## (101) Ti5Ru4Cu surface (space group P4/m, no. 83), 11.1 Å thick layer
HISS results
calculated energy band gap: 0.00 eV

## Sb2SeTe2 (space group P2/m, no. 10), atomically thin sheet, N = 3 layers
rVV10 results
calculated energy band gap: 0.23 eV
experimental value: bulk Sb2SeTe2 (alloy, R-3m): band gap = 0.38 eV (4.2 K, infrared transmission)

## (100) NaLiZnO2 surface (space group C2/m, no. 12), 5.3 Å thick layer
HISS results
calculated energy band gap: 4.10 eV

## (10-10) CaCu2Al surface (space group P6_3/mmc, no. 194), 10.9 Å thick layer
HSE results
calculated energy band gap: 0.00 eV

## RhNbO4 (space group P2/c), (001) surface, 5.1 Å film
r²SCAN results
calculated energy band gap: 0.67 eV

## (010) Sc6Cu5Zn surface (space group Cmmm, no. 65), 6.8 Å thick layer
r²SCAN+D3(BJ) results
calculated energy band gap: 0.00 eV

## TiAg4 (space group I4/m), (100) surface, 6.4 Å film
HSE results
calculated energy band gap: 0.00 eV

## Li3TaNb2Co3Al3 (space group Cc)
r²SCAN results
calculated energy band gap: 0.20 eV

## CmCd3O4 (space group Pm-3m, no. 221)
HSE results
remark: doubtful
calculated energy band gap: 0.00 eV

## (11-20) CoNi3 surface (space group P-6m2, no. 187), 3.7 Å thick layer
HSEsol results
calculated energy band gap: 0.00 eV

## Al4NPAs2 (space group I-42m)
r²SCAN0 results
calculated energy band gap: 2.20 eV

## dittmarite-type KH2MnPO5
r²SCAN+SOC results
remark: not the ground state
calculated energy band gap: 2.97 eV

## InSnBr3 (space group R3c), (11-20) surface, 15.9 Å film
GGA-PBEsol results
calculated energy band gap: 1.91 eV

## (001) titanium monoaluminide surface (space group I4_1/amd, no. 141), 6.6 Å thick layer
GGA-PBEsol results
calculated energy band gap: 0.00 eV
experimental value: bulk TiAl (phase not stated): band gap = 0 eV (metallic, no gap)

## (100) BaAu surface (space group Pnma, no. 62), 8.3 Å thick layer
r²SCAN results
calculated energy band gap: 0.00 eV

## (0001) Pd2Sn3 surface (space group P6_3/mmc, no. 194), 6.5 Å thick layer
WC results
calculated energy band gap: 0.00 eV